Simulation summary

At the DFT (PBEsol) level, the (010) surface of NbW3Mo (space group Fmm2) (9.0 Å film) shows a calculated band gap of 0.00 eV. At the r2SCAN meta-GGA level, substitutional sodium on the barium site (Na_Ba) (20-fold site) in orthorhombic Ba2SiO4 (site fraction 1/8) shows a net spin moment of the cell of 0.999 μB and a largest spin moment on one atom of 0.289 μB. According to DFT (PBEsol), trigonal Co5 Fe3 (space group P3m1, #156) has a lowest optical phonon at the zone centre (negative if imaginary) of 58.58 cm⁻¹. According to PBEsol+DMFT, substitutional germanium on the cobalt site (Ge_Co) in Heusler MnCo2Sn (25% Ge-doped) (remark: doubtful: the cells may differ in a second way, such as a distortion that only some of them made, so their differences needn't come from the stated change) has a largest lasting moment of a d shell in the paramagnet of 3.158 μB and a largest instantaneous moment of a d shell of 3.381 μB. According to HISS, a (100)-oriented surface of tetragonal Ba1 Mn1 P2 Rh1 (space group I-4m2, #119) (film thickness 3.9 Å) has a density of states within about 0.2 eV of the Fermi level of 0.151 states/eV per atom, a spin polarisation near the Fermi level of 9.52 % and a largest spin moment on one atom of 4.026 μB. At the DFT (PBEsol) level, Mn2FeGa (space group Fm-3m) shows a density of states within about 0.2 eV of the Fermi level of 0.960 states/eV per atom, a mean Fermi velocity of 1.492 10⁵ m/s, a spin polarisation near the Fermi level of 51.24 %, a shear modulus (Hill average) of 70.48 GPa, a Young's modulus (Hill average) of 187.0 GPa and an elastic constant C11 of 214.8 GPa. At the HSEsol level, rhombohedral Li4 N2 Zn1 (space group R-3m, #166) shows a calculated band gap of 2.06 eV. According to DFT (PBEsol), substitutional cobalt on the lithium site (Co_Li) in ferroelectric LiTaO3 (site fraction 1/8) has a calculated widest gap near the Fermi level of 1.452 eV and a calculated gap between filled and empty levels of 0.884 eV. In experiments on undoped LiTaO3 (R3c), the band gap is 4.8 eV (powder, UV-vis diffuse reflectance). At the r2SCAN meta-GGA level, triclinic Co1 Ge7 Pd2 Sb1 (space group P1, #1) shows a density of states within about 0.4 eV of the Fermi level of 0.333 states/eV per atom. According to r2SCAN meta-GGA, substitutional tin on the aluminum site (Sn_Al) (11-fold site) in trigonal Al3 Pt2 (space group P-3m1, #164) (site fraction 1/27) has a lattice constant a of 4.229 Å, a lattice constant c of 5.200 Å, a mean distance from the doped site to its 11 nearest neighbours of 2.886 Å and a change in volume per atom of 1.044 %. According to MEAM (force field), a (11-20)-oriented surface of rhombohedral Cu4 Pt3 (space group R3m, #160) (film thickness 5.3 Å) has a surface energy of 1.79 J/m2. At the BEEF-vdW level, the (100) surface of Pd8Al2Sb (space group C2/m) (6.6 Å film) (remark: doubtful: it includes the strain energy of another functional's geometry) shows a surface energy of 1.58 J/m2. At the HSE06@PBE level, a (101)-oriented surface of tetragonal Ge2 Si1 (space group I41/amd, #141) (d_slab = 7.7 Å, hydrogen termination) shows an electron affinity of 2.96 eV. At the HSE06 hybrid DFT level, CdIn5Ga2As6Sb2 (space group Cm) (middle pair) shows a calculated gap between filled and empty levels of 0.000 eV. At the DFT (PBEsol) level, tetragonal Cu8 Ni1 (space group I4/mmm, #139) shows a density of states within about 0.4 eV of the Fermi level of 0.360 states/eV per atom. At the r2SCAN+D3(BJ) level, monoclinic Hf1 S8 Ti2 Zr1 (space group P2/m, #10) shows an onset of strong absorption (10 per μm) of 1.397 eV, a reflectance at 589 nm of 43.06 %, a refractive index at 589 nm of 3.881, an extinction coefficient at 589 nm of 1.854, a refractive index at 193 nm of 1.819 and an extinction coefficient at 193 nm of 1.630. At the DFT-LDA level, Sb substituting for Te (site 3 of 3) in In4Ga4Se5Te3 (space group Pm) (1 in 6) (remark: doubtful: the result may owe much to the strain of another method's geometry) shows a calculated widest gap near the Fermi level of 0.233 eV. According to r2SCAN meta-GGA, substitutional indium on the tungsten site (In_W) in orthorhombic Al1 O4 W1 (space group Cmmm, #65) (site fraction 1/4) has a lattice constant a of 6.355 Å, a lattice constant b of 6.545 Å, a lattice constant c of 2.965 Å, a mean distance from the doped site to its 6 nearest neighbours of 2.125 Å and a change in volume per atom of 3.435 %. According to AK13, neutral antisite platinum on the calcium sublattice (Pt_Ca) in orthorhombic Ca2 O4 Pt1 (space group Pbam, #55) (calculated in a cell of 28 atoms) has a calculated widest gap near the Fermi level of 1.358 eV and a calculated gap between filled and empty levels of 1.358 eV. According to HSE06 hybrid DFT, neutral antisite copper on the tellurium sublattice (Cu_Te) in orthorhombic Cu2 Rb2 S1 Te1 (space group Amm2, #38) (calculated in a cell of 36 atoms) has a calculated gap between filled and empty levels of 1.032 eV, a net spin moment of the cell of 1 μB and a largest spin moment on one atom of 0.092 μB. At the r2SCAN+SOC level, monoclinic Ge2 Sc1 (space group C2/c, #15) shows a density of states within about 0.4 eV of the Fermi level of 0.389 states/eV per atom. At the r2SCAN meta-GGA level, monoclinic Al2 C1 N3 O2 Ti8 (space group Cm, #8) shows a density of states within about 0.4 eV of the Fermi level of 0.392 states/eV per atom and an energy of mixing from Ti4AlC2O and Ti4AlN2O in the P-6m2 structure of -13.17 meV/atom. At the DFT (PBEsol) level, the (100) surface of Np2Pt2In (space group P4/mbm) (3.8 Å film) shows a net magnetic moment of 1.70 μB/atom. At the HISS level, the (10-10) surface of SnAs (space group P63/mmc) (13.7 Å film) shows a work function of 5.05 eV.